Simulation summary

CaGeSeO6 [P312, no. 149] by WC (remark: doubtful: it includes the strain energy of another functional's geometry) -> formation energy per atom -1.66 eV per atom
YTiTa2O8 [I-4, no. 82] by mBJ -> magnetization M 0.08 μB/atom
Eu2HgSeTe2 [I4/mmm, no. 139] by PBEsol -> N(E) within ~0.2 eV of E_F 2.382 states/eV per atom, spin polarisation in the vicinity of the Fermi level 93.46 %, maximum local spin moment 6.663 Bohr magnetons
Fe3Pt2PdNi6 [Pmm2, no. 25], at 2.5 GPa by SevenNet-0 (machine-learned potential) -> mean atomic volume 12.1 A^3/atom
MgHfPtZn [P4_2/mmc, no. 131], +1.2% biaxial strain in the (001) plane by HSEsol+SOC -> N(E) within ~0.2 eV of E_F 0.305 states/eV per atom, energy relative to the unstrained structure 3.091 meV/atom, average in-plane stress (σ_xx + σ_yy)/2 (tensile > 0) 2.665 GPa
barium iron tantalate [Fm-3m, no. 225], P4/mmm order with 100% unlike pairs by HSE06 (remark: not the ground state) -> magnetization M 0.50 μB/atom
scheelite-type strontium tungstate, +3% shear strain between [001] and [100] by PET-OMat-S (machine-learned potential) -> energy relative to the unstrained structure 1.138 meV/atom, shearing stress 0.783 GPa
double perovskite Ba2ZnMoO6 by LDA -> mean atomic volume 12.7 A^3/atom
MgLa2Cu3Al4 [P-4m2, no. 115] by r2SCAN+SOC (remark: doubtful) -> N(E) within ~0.2 eV of E_F 0.626 states/eV per atom
Ta2W6NbCo [Amm2, no. 38] by PBEsol -> N(E) within ~0.2 eV of E_F 0.588 states/eV per atom, spin polarisation in the vicinity of the Fermi level 8.89 %, maximum local spin moment 1.396 Bohr magnetons
CdCu8 [I4/mmm] by PBEsol -> mean atomic volume 12.2 A^3/atom
In2Al4P5Sb [P3m1] by SCAN+rVV10 -> CBM effective mass 0.36 m0
Ti4VSe8 [C2/m, no. 12] by PET-OMat-S (machine-learned potential) -> lowest q = 0 optical phonon frequency ν_opt (minus sign if imaginary) 99.00 cm-1
C8H24Cl2CuN4O8 [P-1, no. 2] by HSE06+D3(BJ) -> maximum local spin moment 0.672 Bohr magnetons
Zr3Co2Ga3 [P-62m, no. 189], +4.5% shear strain between [1-100] and [0001] by r2SCAN -> N(E) within ~0.2 eV of E_F 0.524 states/eV per atom, energy relative to the unstrained structure 9.686 meV/atom, shearing stress 4.109 GPa
VMnFeGa [P-43m, no. 215] by r2SCAN (remark: doubtful: the cell isn't fully relaxed) -> mean atomic volume 12.3 A^3/atom
In2SnGeGa2Te6 [Amm2, no. 38] by HSE06 -> mean atomic volume 28.6 A^3/atom
Sn5Se6 [R-3m] by vdW-DF2 -> N(E) within ~0.4 eV of E_F 0.592 states/eV per atom
Be2CdZn2Se5 [I-4m2, no. 119] by TASK -> calculated band gap 2.99 eV
BeCuSn2As4 [I-4] by MS-PBEl -> N(E) within ~0.2 eV of E_F 0.373 states/eV per atom
cadmium telluride [P4_2/mnm, no. 136], +2.25% shear strain between [001] and [110] by HSE06 -> calculated minimum direct band gap 1.611 eV, harmonic mean of the directional hole effective masses 0.309 m0, energy relative to the unstrained structure 0.658 meV/atom, shearing stress 0.247 GPa [experimental value: unstrained CdTe (F-43m): hole mass = 0.72 mₑ (of the heavy hole); unstrained CdTe (sphalerite, F-43m): band gap = 1.5 eV (at Γ)]
IrCu2Al4 [Cmmm] by PBEsol -> N(E) within ~0.2 eV of E_F 0.245 states/eV per atom, VRH shear modulus G 90.50 GPa, Hill Young's modulus E_H 225.3 GPa, Voigt-Reuss-Hill Poisson ratio ν_VRH 0.245, isotropic aggregate V_P 6.139 km s⁻¹, transverse sound velocity v_t of the polycrystalline aggregate 3.569 km s⁻¹
Li2CdSiTe4 [I-42m, no. 121], -1.5% uniaxial strain along [001] by B3LYP -> calculated minimum direct band gap 2.413 eV
VMnAl2 [P4/mmm, no. 123] by PBEsol -> local orbital moment on the most magnetic species 0.024 Bohr magnetons, Voigt-Reuss-Hill Poisson ratio ν_VRH 0.292, isotropic aggregate V_P 6.820 km s⁻¹, transverse sound velocity v_t of the polycrystalline aggregate 3.696 km s⁻¹, Debye temperature from elastic constants 517.5 K